Calculated properties

- bismuth orthotantalate (P$\bar{4}$m2, #115): HSE06@PBE calculated band gap 2.54 eV; vs expt.: BiTaO4 (P-1): band gap = 2.77 eV (powder, UV-visible diffuse reflectance)
- MnFeTi$_4$O$_8$ (F$\bar{4}$3m, #216): GGA-PBEsol net moment 0.50 μB/atom
- MnFe (Pm$\bar{3}$m, #221): GGA-PBEsol density of states within about 0.2 eV of the Fermi level 1.137 states/eV per atom, mean Fermi velocity 3.124 10⁵ m/s, spin polarisation near the Fermi level 50.54 %, shear modulus (Hill average) 112.4 GPa, Young's modulus (Hill average) 294.4 GPa, elastic constant C11 336.8 GPa
- Pt2Mo-type VNi$_2$ (Immm, #71): GGA-PBE density of states within about 0.2 eV of the Fermi level 0.903 states/eV per atom, mean Fermi velocity 3.330 10⁵ m/s, Drude plasma energy (mean over directions) 5.197 eV, resistivity times mean free path, ρλ (mean over directions) 6.768 10⁻¹⁶ Ω m²
- beta-cuprous mercuric iodide (I$\bar{4}$2m, #121), +2.4% uniaxial strain along [110]: LDA mean electron mass 0.12 m_e
- InAl$_2$As$_2$Sb (Imm2, #44), -1% uniaxial strain along [001]: r²SCAN volume 26.6 Å³/atom
- YSc$_2$Al$_2$N$_5$ (Cm, #8): PET-OMAD-S+D3(BJ) (machine-learned potential) shear modulus (Hill average) 141.4 GPa, Young's modulus (Hill average) 344.5 GPa, Poisson's ratio (Hill average) 0.218, longitudinal speed of sound in a polycrystal 9.047 km/s, transverse speed of sound in a polycrystal 5.434 km/s, elastic Debye temperature 817.3 K
- rock-salt gallium(III) nitride (Fm$\bar{3}$m, #225): PBE0@PBE calculated smallest direct gap 4.982 eV; vs expt.: GaN (P63mc): band gap = 3.39 eV (300 K)
- SrPbTi$_2$O$_6$ (Fm$\bar{3}$m, #225): GGA-PBEsol volume 12.0 Å³/atom
- MgMnO3 (I4/mcm): GGA-PBE net moment 0.00 μB/atom
- Sc$_2$Ge$_2$Te$_5$ (P$\bar{3}$m1, #164), +3% biaxial strain in the (0001) plane: vdW-DF-C09 calculated band gap 0.64 eV
- HfZr2Nb2C2N3 (Imm2): GGA-PBEsol volume 11.5 Å³/atom